Computed values

1. Na₂TlPBr₆ (space group R-3): MACE-MPA-0 (machine-learned potential) V/N 35 Å3/atom
2. NbIr (space group Cmmm): HSE06 V/N 16 Å3/atom; vs measured: NbIr (P4/mmm): volume = 15.67 Å³/atom (diffraction)
3. Al3BP4 (space group P-4m2): MS0 V/N 18 Å3/atom
4. ZrAs (space group R3m): LAK V/N 21 Å3/atom; vs measured: ZrAs (P63/mmc): volume = 20.16 Å³/atom (diffraction)
5. HfAl2Mn3 (space group P4/mmm): HSE06 V/N 17 Å3/atom
6. CuInTe2 (space group I-42d), -1% uniaxial strain along [100]: PET-OMAD-S (machine-learned potential) V/N 30 Å3/atom; vs measured: unstrained CuInTe2 (I-42d): volume = 29.33 Å³/atom (diffraction)
7. HfIrRhNi (space group Pmmm): mBEEF V/N 14 Å3/atom
8. Ba₄PO (space group P2/m): BEEF-vdW V/N 41 Å3/atom
9. SiSSe (space group Ima2), 8 GPa: LDA V/N 19 Å3/atom
10. Cd₃SSe₂ (space group Cm): HISS V/N 27 Å3/atom
11. Ra₂LaFeO₆ (space group Fm-3m): HSE06 (remark: not the ground state) V/N 15 Å3/atom
12. Cu₃Ge (space group I4/mmm): vdW-DF-cx V/N 12 Å3/atom